Computed values

Compound, Space group, System, Functional, Remark, Result, experiment
CSi3, "C2/m, monoclinic", "under biaxial strain of +1.5% in the (001) plane, other dimensions fixed", PBEsol, -, density of states within about 0.2 eV of the Fermi level 0.264 states/eV per atom, -
beryllium mercury selenide (BeHg4Se5), "I-4, tetragonal", -, r2SCAN, doubtful, mean lattice thermal conductivity at 300 K 0.467 W/(m K); lattice thermal conductivity along the c axis at 300 K 0.436 W/(m K); mean lattice thermal conductivity at 300 K with a single isotope of each element 0.467 W/(m K), -
GeInSbSe4, "R3m, rhombohedral", shear strain of +4.5% between the [11-20] and [0001] directions, r²SCAN+rVV10, -, lowest optical phonon at the zone centre (negative if imaginary) 30.61 cm⁻¹, -
Ba3Au2Cd2As4, P-3m1, -, TASK, -, calculated band gap 0.00 eV, -
TiSnS2Se2, Imm2, -, MS0, -, density of states within about 0.4 eV of the Fermi level 0.136 states/eV per atom, -
RbH, R3m, -, r2SCAN, -, volume 26.8 Å³ per atom, RbH (Fm-3m): volume 27.50 Å³/atom (diffraction)
MgY2SiO6, I4/m, -, r2SCAN, -, lowest optical phonon at the zone centre (negative if imaginary) -169.1 cm⁻¹; mean electronic relative permittivity 4.006; long-wavelength refractive index (mean over directions) 2.002; birefringence (extraordinary less ordinary index) 0.098, -
ordered Zr0.5Ti0.5O, "P321, trigonal", -, MACE-MPA-0 (machine-learned potential), -, energy of formation -2.46 eV per atom, -
LaInOTe2, Aem2, -, PBEsol, -, volume 26.0 Å³ per atom, -
InGa3Al4Sb8, R3m, -, LDA, doubtful: the gap is so narrow that the bands may be inverted, hole mass (harmonic mean over directions) 0.126 m_e, -
potassium copper iodide (K2CuI), "Cmcm, orthorhombic", -, HSE06, -, volume 41.7 Å³ per atom, -
Al2BiP, "I-42d, tetragonal", -, PBEsol, -, energy of formation -0.19 eV per atom, -
AuInSn, P63mc, -, PBEsol, -, volume 23.7 Å³ per atom, -
Zr3PdPt2Zn3In3, Imm2, at 20 GPa, PBEsol, -, volume 15.7 Å³ per atom, -
3R-MoSe2, R3m, "-3% uniaxial strain along [11-20], other dimensions held", r²SCAN+D3(BJ), -, "energy relative to the unstrained cell 11.71 meV/atom; uniaxial stress, positive in tension -6.341 GPa", -
strontium magnesium oxide (Sr4MgO5), "I4/mmm, tetragonal", -, MACE-MPA-0 (machine-learned potential), -, energy of formation -2.72 eV per atom, -
Rb2CaCd2Te4, C2/m, on the lattice of Cs2CaCd2Te4, PBEsol+D3, -, calculated smallest direct gap 1.350 eV, -
Hf3Ru2Fe intermetallic, "P4/mmm, tetragonal", -, r2SCAN, -, density 13.37 g/cm³; mean distance to the nearest neighbour 2.762 Å; lattice constant a 3.209 Å; lattice constant c 9.571 Å; mean distance from the Fe site to its 8 nearest neighbours 2.740 Å, -
BeGe2P4Sn, "I-4, tetragonal", -, HISS, -, volume 20.2 Å³ per atom, -
magnesium lead tin selenide (MgPb3Sn2Se6), "P3m1, trigonal", -, r2SCAN, -, energy of formation -0.69 eV per atom, -
Pd2PtAu intermetallic, "P4/mmm, tetragonal", -, LDA, without LO-TO splitting, top optical phonon 213 cm⁻¹, -
rock-salt TiN, Fm-3m, -1% biaxial strain in the (111) plane, r2SCAN, -, volume 9.4 Å³ per atom, unstrained TiN (Fm-3m): volume 9.51 Å³/atom (diffraction)
beta-MoSi2, P6222, +1.2% biaxial strain in the (10-10) plane, r2SCAN, -, lowest optical phonon at the zone centre (negative if imaginary) 197.5 cm⁻¹, -
2H-AlCuO2, -, -, WC, -, volume 10.0 Å³ per atom, volume 9.99 Å³/atom (diffraction)